cubic SnP, -4.5% axial strain along [001] at fixed cross-section by vdW-DF2 → minimum optical phonon frequency ω_min at the Γ point (imaginary modes negative) -98.36 cm⁻¹
Li2Mg4CoAu in R-3m, [0001] axis strained uniaxially by -2.4% by DFT (PBEsol) → density of states within about 0.2 eV of the Fermi energy 0.529 states/eV per atom, E_strained − E_unstrained 3.614 meV per atom, σ (uniaxial, tension positive) -3.032 GPa
InAl2As3 in P3m1 by PBEsol+D3 → calculated band-gap energy 0.95 eV
Fe3Co in R-3m, [11-20] axis strained uniaxially by -0.5% by EAM (force field) → E_strained − E_unstrained 0.053 meV per atom, σ (uniaxial, tension positive) -0.330 GPa
YAlS3 in Imma by DFT (PBEsol) → CBM effective mass 0.82 m0
TaRuCoAl in P4mm by PET-OMat-S (machine-learned potential) (remark: without LO-TO splitting) → highest phonon wavenumber at q = 0 (without LO–TO splitting) 358 cm⁻¹
double perovskite Rb2AgSbCl6, -1.2% equibiaxial strain in (111) by PET-MAD-S 1.6 (machine-learned potential) → E_strained − E_unstrained 0.915 meV per atom, mean in-plane stress σ∥ (positive = tensile) -0.409 GPa
Ga6Al2TeSe7 in P3m1, (10-10) biaxial strain, ε∥ = +1%, ε⊥ = 0 by PBE+D3(BJ) (remark: doubtful) → CBM effective mass 0.13 m0
AlBAs2 in R3m by DFT (r2SCAN) → D_calc 4.258 g cm⁻³, average nearest-neighbor distance ⟨dNN⟩ 2.184 Å, lattice constant a 3.694 Å, lattice parameter c 18.58 Å, mean bond length between the Al site and its 4 nearest neighbours 2.381 Å
B2 CoFe, pressurized to 12 GPa by DFT (PBEsol) → average volume per atom 10.6 Å3/atom [experiment: CoFe (Pm-3m) at ambient pressure: volume = 11.66 Å³/atom (diffraction)]
Bi5SbSe6 in P3m1, +4.5% shear strain between [1-100] and [0001] by PBE+D3(BJ) → calculated band-gap energy 0.00 eV
FeSe2 in P-3m1 by PBE+D3(BJ) (remark: not the ground state) → magnetization M 0.48 Bohr magnetons per atom